Simulation summary

| formula | symmetry | system | theory | remark | result | lab value |
|---|---|---|---|---|---|---|
| ordered Mg0.5Hg0.5Te | Pmn2_1, no. 31 | at 1 GPa | DFT-r2SCAN | without LO-TO splitting | highest phonon wavenumber at q = 0 (without LO–TO splitting) 272 cm^-1 | - |
| BaCaSbF | P4/nmm | - | DFT-HSE06 | - | average volume per atom 29.9 Å³ per atom | - |
| Ti3Ta4 | P6/mmm, no. 191 | - | SCAN+rVV10 | - | D(E) averaged from about 0.2 eV below to about 0.2 eV above EF 1.506 states/eV per atom | - |
| SrCs2H4 | I4/mmm, no. 139 | - | WC | - | frequency of the lowest Γ-point optical mode (negative values denote imaginary frequencies) 43.32 cm^-1 | - |
| Ga4AlP2Bi2Sb | Cm, no. 8 | - | DFT-r2SCAN | - | average distance from Sb to its 4 nearest neighbors 2.634 Å; average distance from Bi to its 4 nearest neighbors 2.695 Å | - |
| SrLi2Na2P2 | R-3m, no. 166 | - | DFT-PBEsol | - | GH 29.58 GPa; Young's modulus (Voigt–Reuss–Hill average) 70.12 GPa; stiffness matrix element C11 87.70 GPa; stiffness matrix element C12 18.14 GPa; stiffness matrix element C13 17.57 GPa | - |
| Cl | Cmce, no. 64 | at 4 GPa | PET-OMAD-S+D3(BJ) (machine-learned potential) | without LO-TO splitting | highest phonon wavenumber at q = 0 (without LO–TO splitting) 458 cm^-1 | Cl (Cmce) at ambient pressure: highest zone-centre phonon = 539 cm⁻¹ (Raman spectroscopy) |
| Y2InSe | R-3m | - | BLYP | doubtful: it includes the strain energy of another functional's geometry | formation energy -1.16 eV/atom | - |
| Nb5TiSb2 | P-4m2, no. 115 | - | DFT-HSE06 | - | D(E) averaged from about 0.2 eV below to about 0.2 eV above EF 0.726 states/eV per atom | - |
| Cu2FeCa3O6 | C2/m, no. 12 | - | HSE12s | doubtful | calculated E_gap 1.35 eV | - |
| Zn2MgS3 | P31m, no. 157 | - | AM05 | - | formation energy -0.93 eV/atom | - |
| GaAlP2 | Pmc21 | - | DFT (LDA) | - | formation energy -0.52 eV/atom | - |
| W10AgAu | C2/m | - | MACE-MPA-0 (machine-learned potential) | - | formation energy 0.34 eV/atom | - |
| AlNaSe2 | I-42d, no. 122 | - | DD-r²SCANH | - | calculated E_gap 4.62 eV | - |
| ordered Rb0.5K0.5AgSe | P4mm, no. 99 | - | vdW-DF-C09 | - | calculated minimum direct energy gap 0.519 eV | - |
| BaPdO3 | C2/m | - | DFT-PBEsol | - | formation energy -1.56 eV/atom | - |
| ScAg2NaCl6 | R-3, no. 148 | [1-100] axis strained uniaxially by +2% | DFT-PBEsol | - | strain-induced change in total energy 0.750 meV per atom; uniaxial stress σ (positive in tension) 0.518 GPa | - |
| NiLaSb2 | P4/nmm, no. 129 | (110) biaxial strain, ε∥ = +1%, ε⊥ = 0 | DFT-HSE06 | - | D(E) averaged from about 0.2 eV below to about 0.2 eV above EF 0.413 states/eV per atom; strain-induced change in total energy 2.556 meV per atom; mean in-plane stress σ∥ (positive = tensile) 1.612 GPa | - |
| Pt5GeSi3 | Amm2 | - | DFT-HSE06 | - | calculated E_gap 0.00 eV | - |
| Cd5ZnS5Se | P3m1 | - | Stillinger-Weber (force field) | - | frequency of the lowest Γ-point optical mode (negative values denote imaginary frequencies) 43.95 cm^-1 | - |
| CuScBaTe3 | P2_1/m, no. 11 | - | DFT-r2SCAN | - | hole effective mass (harmonic mean over directions) 0.472 m_0 | - |
| AlCu2Pt | P2/m, no. 10 | - | DFT-PBEsol | - | Poisson's ratio (Hill) 0.340; longitudinal wave velocity of the polycrystalline aggregate 4.921 km/s; transverse wave speed cT in a polycrystalline solid 2.423 km/s; θD^el 344.3 K | - |
| NiAgIn2 | P-3m1 | - | DFT-PBEsol | - | D(E) averaged from about 0.4 eV below to about 0.4 eV above EF 0.483 states/eV per atom; highest zone-center phonon frequency of the computed cell 230.2 cm^-1 | - |
| ordered PbS0.75Te0.25 | C2/m, no. 12 | - | DFT-PBEsol | - | average volume per atom 27.5 Å³ per atom | - |
| Mo2CrTa3 | P4/mmm, no. 123 | - | DFT-PBEsol | - | average volume per atom 15.7 Å³ per atom | - |
| AlCuNi2 | I4/mmm, no. 139 | under biaxial strain of +0.5% in the (001) plane | DFT-r2SCAN | - | frequency of the lowest Γ-point optical mode (negative values denote imaginary frequencies) 197.9 cm^-1 | - |
| PbSi7 | P3m1, no. 156 | - | r²SCAN+SOC | - | D(E) averaged from about 0.2 eV below to about 0.2 eV above EF 0.139 states/eV per atom | - |
| ordered Cd0.75Zn0.25Se0.5Te0.5 | R3m, no. 160 | - | PET-OMat-S (machine-learned potential) | - | average volume per atom 31.4 Å³ per atom | - |
| Sb4AlNAs4 | I-4, no. 82 | - | DFT-r2SCAN | - | D(E) averaged from about 0.2 eV below to about 0.2 eV above EF 0.069 states/eV per atom | - |
| SrCdO2 | Pnma | - | DD-RSH-CAM | - | calculated minimum direct energy gap 3.126 eV | - |
| ZrGeSb | P4/nmm, no. 129 | [001] axis strained uniaxially by +1% | r²SCAN+SOC | - | D(E) averaged from about 0.2 eV below to about 0.2 eV above EF 0.331 states/eV per atom; strain-induced change in total energy 1.235 meV per atom; uniaxial stress σ (positive in tension) 1.847 GPa | - |
| AgCsH3 | I4/mmm, no. 139 | - | DFT-PBEsol | - | stiffness matrix element C13 13.74 GPa; stiffness matrix element C33 22.39 GPa; stiffness matrix element C44 12.52 GPa; Poisson's ratio (Hill) 0.298; longitudinal wave velocity of the polycrystalline aggregate 2.177 km/s; transverse wave speed cT in a polycrystalline solid 1.167 km/s | - |